* ordered Mg₀.₂₅Cd₀.₂₅Hg₀.₅Se (space group R3m, rhombohedral), R3m configuration, 10% heteroatomic pairs: HSE06 mean atomic volume 28.6 Å3/atom
* In₂AgSb (space group Amm2, orthorhombic): WC (remark: doubtful) near-Fermi-level density of states (DOS, window half-width ≈ 0.2 eV) 0.302 states/eV per atom
* LiCdInTe₂Se (space group P1, triclinic), P1 configuration, 56% heteroatomic pairs: r²SCAN energy relative to the ordered Cm structure 12.38 meV/atom
* VPO₅ (space group P4₂/mbc, tetragonal): PET-MAD-S 1.6 (machine-learned potential) mean atomic volume 13.0 Å3/atom; vs lab value: VPO5 (Pnma): volume 11.87 Å³/atom (diffraction)
* NbSnS2Se2 (space group C2/m): PBEsol+DMFT largest paramagnetic-state d-shell local moment at long times 0.215 Bohr magnetons, maximum short-time (τ = 0) d-shell moment 1.681 Bohr magnetons, quasiparticle mass renormalization 1.138
* Cs₂UO₂Cl₄ (space group C2/m, monoclinic), biaxial ε∥ = +0.75%, (001) plane: DD-RSH-CAM calculated min. direct gap 7.097 eV
* LuAuPd₄ (space group F-43m, cubic): r²SCAN calculated energy gap 0.00 eV
* VAgCd₂ (space group P4/mmm, tetragonal): TM near-Fermi-level density of states (DOS, window half-width ≈ 0.4 eV) 0.566 states/eV per atom, highest spin magnetic moment among all atomic sites 2.545 Bohr magnetons
* MnNiCl₆ (space group P-31m, trigonal): r²SCAN+rVV10 highest spin magnetic moment among all atomic sites 3.007 Bohr magnetons
* Be₈CoIrAl₂ (space group P-4m2, tetragonal), under uniaxial strain of -0.5% in the [100] direction: LAK electron effective mass 0.39 m₀
* V₂Pt₃Zn (space group P4/mmm, tetragonal), biaxial ε∥ = -0.8%, (110) plane: rMS-RPBEl near-Fermi-level density of states (DOS, window half-width ≈ 0.2 eV) 0.564 states/eV per atom
* ordered Ba₀.₅Sr₀.₅ZrAs₂O₈ (space group C2/m, monoclinic), sheared by +3.6% between the [010] and [001] axes: PBEsol (remark: doubtful: the differences between the cells may be largely numerical noise or rounding) electron effective mass 0.89 m₀
* C₇H₄I₂Se (space group P2₁/m, monoclinic), fixed C₇H₄Br₂Se cell: PBEsol+D3(BJ) (remark: doubtful) electron effective mass 1.53 m₀
* LuCuO2 (space group R-3m): PBEsol elastic stiffness constant C33 320.9 GPa, elastic stiffness constant C44 14.65 GPa, polycrystalline Poisson's ratio ν (Hill average) 0.371
* CdBe3S3Se (space group Amm2): LAK formation enthalpy -0.89 eV/atom
* K₂NiCl₄ (space group I4/mmm, tetragonal): HSE06 highest spin magnetic moment among all atomic sites 1.727 Bohr magnetons
* PbSn₂Se₃ (space group P-3m1, trigonal): PBEsol (remark: without LO-TO splitting) ω_max(Γ) 157 1/cm
* TaNbMn (space group Imma): PBEsol formation enthalpy -0.02 eV/atom
* ZrSn₃Te₈ (space group Cm, monoclinic): r²SCAN+D3(BJ) near-Fermi-level density of states (DOS, window half-width ≈ 0.4 eV) 0.427 states/eV per atom
* Fe2Co2Al3Si (space group P4/mmm), P4/mmm order with 8% unlike pairs: PBEsol+DMFT largest paramagnetic-state d-shell local moment at long times 0.434 Bohr magnetons, maximum short-time (τ = 0) d-shell moment 1.663 Bohr magnetons, quasiparticle mass renormalization 1.489
* GeSiO4 (space group P-421m), +1.6% biaxial strain in the (100) plane, other dimensions held: PBEsol (remark: without LO-TO splitting) ω_max(Γ) 836 1/cm
* BaBi₂Al₂O₇ (space group R32, rhombohedral): HSE06+BSE binding energy of the lowest zero-momentum exciton 0.756 eV, lowest bright exciton energy 3.914 eV, index of refraction n at a wavelength of 589 nm accounting for electron-hole attraction 2.023
* Zr2Si (space group I4/mcm), +1.5% uniaxial strain along [001]: PBEsol near-Fermi-level density of states (DOS, window half-width ≈ 0.2 eV) 0.585 states/eV per atom, E(ε) − E(0) 2.763 meV/atom, uniaxial tensile stress (negative in compression) 2.808 GPa
* PtNi₂Cu₂Al₅ (space group P4mm, tetragonal): optB88-vdW (remark: doubtful: it includes the strain energy of another functional's geometry) formation enthalpy -0.51 eV/atom